First-principles data

Compound & Symmetry & Case & Method & Remark & Result & observed \\
\hline
LuRu$_3$B & Pm-3m & - & PBEsol+DMFT & - & largest local d moment surviving at long times in the paramagnet 0.207 μ_B; maximum instantaneous local moment of a d shell 1.507 μ_B; m*/m$_{band}$ 1.236 & - \\
ceria (CeO2) & Fm-3m & +1.6% uniaxial strain along [110] & Hartree-Fock & - & calculated E$_g$ 13.9 eV & unstrained CeO2 (fluorite, Fm-3m): band gap 3.2 eV (single crystal, UV-visible absorption) \\
Ga$_3$Al$_2$N$_4$P & R3m & - & HSE06 hybrid DFT & - & volume per atom 12 Å³ per atom & - \\
LaCo$_2$GeP & I4mm & - & r2SCAN meta-GGA & - & density of states within about 0.2 eV of the Fermi energy 0.509 states/eV per atom; spin polarization near the Fermi level -3.12 %; maximum site-projected spin moment 0.911 μ_B; direction-averaged Drude plasma frequency 4.005 eV; basal-plane Drude plasma energy ħω_p 3.545 eV; intraband plasma energy for polarisation parallel to the c axis 4.795 eV & - \\
ordered InTe$_{0.5}$S$_{0.5}$ & Pmn2$_1$ & - & PET-OMat-S (machine-learned potential) & - & volume per atom 31 Å³ per atom & - \\
MoIr2 & Cmcm & - & HSE06 hybrid DFT & - & enthalpy of formation -0.4 eV/atom & - \\
Ba$_2$ScO$_3$F & P4/nmm & uniaxial [001] strain of -0.8% & PET-OMat-S (machine-learned potential) & - & E$_{strained}$ − E$_{unstrained}$ 0.286 meV/atom; σ (uniaxial, tension positive) -0.681 GPa & - \\
CsYO2 & P63/mmc & - & GGA-PBEsol & - & frequency of the lowest Γ-point optical mode (negative values denote imaginary frequencies) 45.05 1/cm; Tr(κ$_L$)/3 at 300 K 7.281 W/mK; lattice thermal conductivity κ$_⊥$ (normal to c) at 300 K 8.013 W/mK; κ$_L$,c(300 K) 5.817 W/mK; directionally averaged lattice thermal conductivity at 300 K without isotope scattering 7.282 W/mK & - \\
Nb$_4$CSb$_2$P & P-3m1 & - & HSE06 hybrid DFT & - & frequency of the lowest Γ-point optical mode (negative values denote imaginary frequencies) 84.06 1/cm & - \\
AgInSnTe$_3$Se & P1 & - & PET-OMAD-S (machine-learned potential) & - & frequency of the lowest Γ-point optical mode (negative values denote imaginary frequencies) 39.05 1/cm & - \\
SrN$_2$ & I4/mmm & - & r2SCAN meta-GGA & - & c$_{13}$ 19.51 GPa; c$_{33}$ 299.9 GPa; c$_{44}$ 21.38 GPa; Voigt-Reuss-Hill Poisson ratio ν$_{VRH}$ 0.288; polycrystalline longitudinal sound velocity 5.558 km/s; transverse acoustic velocity v$_T$ in polycrystalline form 3.035 km/s & - \\
SrFeRhP2 & I-4m2 & - & r2SCAN meta-GGA & without LO-TO splitting & top zone-centre optical mode 398 1/cm & - \\